DFT results

GGA-PBE predicts that Ru<sub>5</sub>PdGe<sub>2</sub>Si (space group #38) has a volume of 15 A^3/atom.
MACE-MPA-0 (machine-learned potential) gives AgCu2In (space group P3m1) a K<sub>0</sub> of 76 GPa.
Vashishta (force field) predicts that 4H-silicon carbide (-0.75% equibiaxial strain in (0001)) has a volume of 10 A^3/atom. In experiments on unstrained SiC (27-layer polytype, R3m), the volume is 10.34 Å³/atom (diffraction).
PBE+D3(BJ) predicts that HfCl4 (space group P2/c) (-2% uniaxial strain along [001]) has a volume of 27 A^3/atom. In the lab, unstrained HfCl4 (P2/c) shows a volume of 27.35 Å³/atom (diffraction).
GGA-PBEsol predicts that Co<sub>3</sub>Al<sub>2</sub>GeO<sub>8</sub> (space group #44) has an a-axis lattice constant of 5.565 Å, a lattice parameter b of 5.801 Å, a length of lattice vector c of 8.306 Å, a density of 5.343 g/cc, a mean nearest-neighbor separation of 1.867 Å and a minimum first-shell distance around Ge of 1.820 Å.
r2SCAN+D3(BJ)-ATM gives SiSSe (space group #156) an ε(0) of 12.
r²SCAN gives HfNb<sub>3</sub>Si<sub>4</sub> (space group #59) a N(E) within ~0.4 eV of E<sub>F</sub> of 0.442 states/eV per atom.
GGA-PBE gives 2H-aluminum phosphide a shear modulus (VRH average) of 45.68 GPa, a Hill-averaged Young's modulus of 115.7 GPa, a C11 of 149.7 GPa, a C12 of 55.80 GPa and a C13 of 40.47 GPa.
GGA-PBEsol gives SnSi7 (space group Amm2) (+1% biaxial strain in the (001) plane) (remark: doubtful: differences from other cells or methods may come from unequal k-meshes, smearings or other settings) a lowest Γ-point phonon frequency excluding acoustic modes (imaginary reported as negative) of 53.82 cm^-1.
WC gives Ga<sub>2</sub>S<sub>2</sub>Te (space group #139) a N(E) within ~0.2 eV of E<sub>F</sub> of 0.691 states/eV per atom.
RPBE predicts that PtPd<sub>2</sub>Ni<sub>3</sub>Si<sub>3</sub> (space group #38) (strained +2.25% in shear between [010] and [001]) has a N(E) within ~0.2 eV of E<sub>F</sub> of 0.252 states/eV per atom.
GW (G₀W₀@PBE) predicts that AlNbO4 (space group P2/c) has a calculated lowest direct band-gap energy E<sub>dir</sub> of 5.056 eV.
WC predicts that Mn<sub>2</sub>NiCu (space group #160) has a N(E) within ~0.2 eV of E<sub>F</sub> of 1.228 states/eV per atom and a ⟨v<sub>F</sub>⟩ of 2.435 10⁵ m/s.
GGA-PBEsol predicts that Sr<sub>3</sub>Ru<sub>2</sub>O<sub>5</sub>Br<sub>2</sub> (space group #139) has a volume of 17 A^3/atom.
PET-OMat-S (machine-learned potential) gives TiSiC2 (space group Cm) (+2.4% biaxial strain in the (001) plane) a total energy per atom referenced to zero strain of 13.24 meV atom⁻¹ and a mean in-plane stress (negative in compression) of 7.247 GPa.
rSCAN gives CdS (space group P-6m2) (remark: doubtful: it includes the strain energy of another functional's geometry) an energy difference ΔE with respect to the zincblende phase of 312.8 meV atom⁻¹.